Simulation summary

cubic Nb3Sn (space group Pm-3m) by PET-OMat-S (machine-learned potential) => formation energy from the elements -0.1 eV per atom [experiment: NbSn0.3333 (alloy, Pm-3n): formation enthalpy -21.59 kJ/mol (298 K, Knudsen effusion mass spectrometry at high temperature)]
rhombohedral Au9Cd3Sn2Pb (space group R3) by revPBE => formation energy from the elements -0.1 eV per atom
CdZnS2 (space group P3m1) by PET-OMAD-S (machine-learned potential) => formation energy from the elements -0.7 eV per atom
trigonal HfSSe (space group P-3m1), isolated sheet, 1-layer slab by DFT-PBE (remark: doubtful: it includes the strain energy of another functional's geometry) => formation energy from the elements -1.5 eV per atom
monoclinic MoReS4 (space group Pm) by PBE+D3(BJ) => formation energy from the elements -0.7 eV per atom
HfTaTiVSi8 (space group Cm) by DFT-PBEsol => formation energy from the elements -0.5 eV per atom
orthorhombic Ru2CoNiAl4 (space group Cmmm) by DFT-PBEsol => formation energy from the elements -0.7 eV per atom
CoCuSi2 (space group Pmc21) by PET-OMat-S (machine-learned potential) (remark: doubtful: it relaxed to a cell whose proportions differ from the given one's by over 8%) => formation energy from the elements -0.2 eV per atom
trigonal Cu2HfP2 (space group P-3m1) by DFT-PBEsol => formation energy from the elements -0.7 eV per atom
monoclinic InGaAl2Se5S (space group Pm) by DFT-PBEsol => formation energy from the elements -0.6 eV per atom
orthorhombic TiNiGe (space group Pnma) by DFT (LDA) => formation energy from the elements -0.7 eV per atom
monoclinic Ni5Cu (space group Cm) by DFT-PBE => formation energy from the elements 0.0 eV per atom
monoclinic Sc4AlInN6 (space group Cm) by DFT-PBE (remark: doubtful: it includes the strain energy of another functional's geometry) => formation energy from the elements -1.3 eV per atom
monoclinic PdNb2S6 (space group C2/m) by MACE-MPA-0 (machine-learned potential) (remark: doubtful: it includes the strain energy of another functional's geometry) => formation energy from the elements -0.8 eV per atom
trigonal CaH2O2 (space group P-3m1), isolated sheet, 1-layer slab by MACE-MPA-0+D3(BJ) (machine-learned potential) => formation energy from the elements -2.1 eV per atom
trigonal MgCdZn4O6 (space group P3m1) by DFT-PBEsol => formation energy from the elements -1.6 eV per atom
hexagonal SiC (space group P63/mmc) by DFT-PBEsol => formation energy from the elements 0.5 eV per atom [experiment: SiC (phase not stated): formation enthalpy -65.3 kJ/mol (298 K)]
NiAs-type CrSb (space group P63/mmc) by PET-OMat-S (machine-learned potential) => formation energy from the elements 0.1 eV per atom [experiment: formation enthalpy -6 kJ/mol, or -0.031 eV per atom (give or take 0.028, at 298 K, by direct synthesis calorimetry)]
iridarsenite (IrAs2) (space group P21/c) by DFT-PBEsol => formation energy from the elements -0.5 eV per atom
α-cristobalite SiO2 (space group P43212) by r²SCAN+D4 (remark: doubtful: it includes the strain energy of another functional's geometry) => formation energy from the elements -3.1 eV per atom [experiment: formation enthalpy -909.5 kJ/mol (α-cristobalite, 298 K)]
hexagonal TiO2 (space group P6222) by revPBE (remark: doubtful: it includes the strain energy of another functional's geometry) => formation energy from the elements -2.9 eV per atom [experiment: TiO2 (rutile, P42/mnm): formation enthalpy -945 kJ/mol, or -3.26 eV/atom (298 K)]
Sb4Te5Se, isolated sheet by DFT-PBEsol => formation energy from the elements -0.1 eV per atom
Cs2SnI6 (space group Fm-3m) by PET-OMAD-S (machine-learned potential) => formation energy from the elements -1.1 eV per atom
Cs2ZnBr4 (space group Pnma) by rSCAN (remark: doubtful: it includes the strain energy of another functional's geometry) => formation energy from the elements -1.8 eV per atom